Computed values

NaIrF6 in R-3, No. 148 by DFT (r2SCAN) (remark: doubtful: two programs disagree under PBEsol) -> lattice constant a 5.182 Å, lattice constant c 14.88 Å [expt.: a = 5.37, c = 14.7 Å (powder XRD)]
NiCuS2 in P-4m2, No. 115 by SCAN+rVV10 -> formation energy -0.24 eV/atom
Ba2Ca2Au4As3P in Cm by DFT (PBEsol) (remark: without LO-TO splitting) -> highest zone-center phonon 270 cm-1
La2AsTe in P4/mmm, No. 123 by HISS -> density of states within about 0.2 eV of the Fermi level 0.288 states/eV per atom, mean Fermi velocity 8.764 10⁵ m/s, shear modulus (Hill average) 38.90 GPa, Young's modulus (Hill average) 97.97 GPa, elastic constant C11 118.2 GPa, elastic constant C12 66.32 GPa